DFT results

Cr3Si (space group Pm-3n), -3.6% biaxial strain in the (001) plane; r²SCAN; mean atomic volume 10.7 Å3/atom [observed: unstrained Cr3Si (Pm-3n): volume 11.81 Å³/atom (diffraction)]
silver aluminium sulfide (space group R3̄m, rhombohedral); v2-sregTM; calculated direct gap Eg,dir 2.430 eV [observed: AgAlS2 (I-42d): band gap 3.13 eV (single crystal, room-temperature gap)]